At the DFT (r2SCAN) level, ordered Cs₀.₅Li₀.₅BC₇ (Pmmm) shows a bulk elastic modulus of 114 GPa.

At the r2SCAN+U level, CaMnO2 (R-3m) shows a bulk elastic modulus of 136 GPa.

According to DFT (r2SCAN), ordered ZrCoGa₁.₅Al₃.₅ (Pmm2) has a bulk elastic modulus of 121 GPa.

At the DFT (r2SCAN) level, Ni₃Te (Cmcm) shows a bulk elastic modulus of 138 GPa.

According to DFT (r2SCAN), KNaMg2H6 (R32) has a bulk elastic modulus of 38 GPa.

According to DFT (r2SCAN), TlGaO₂ (R3̄m) has a bulk elastic modulus of 127 GPa.

At the DFT (r2SCAN) level, Lu₆PtGe₂Si₈ (Pmm2) shows a bulk elastic modulus of 102 GPa.

At the DFT (r2SCAN) level, CoNi (R3̄m) shows a bulk elastic modulus of 215 GPa.

According to DFT (r2SCAN), Ba6Cd2As2S5 (R-3m) has a bulk elastic modulus of 46 GPa.

At the r2SCAN+rVV10 level, Ba₇Zn₂In₄Sn₆Br₂ (R3m) shows a bulk elastic modulus of 33 GPa.

According to r2SCAN+rVV10, Tl3TaTe4 (Pnma) has a bulk elastic modulus of 16 GPa.

At the DFT (r2SCAN) level, GaAsO4 (P21/c) shows a bulk elastic modulus of 103 GPa.

According to DFT (r2SCAN), copper aluminum oxide (P4₁2₁2) has a bulk elastic modulus of 85 GPa. Experiment gives CuAlO2 (R-3m) a bulk modulus of 200 GPa (high-pressure X-ray diffraction).

According to DFT (r2SCAN), ZnBeS2 (Pna21) has a bulk elastic modulus of 87 GPa.

According to r2SCAN+rVV10, Y2SeS2 (C2/c) has a bulk elastic modulus of 74 GPa.

According to r2SCAN+U+rVV10, Co₂ReO₄(OH)₃ (P3̄) has a bulk elastic modulus of 26 GPa.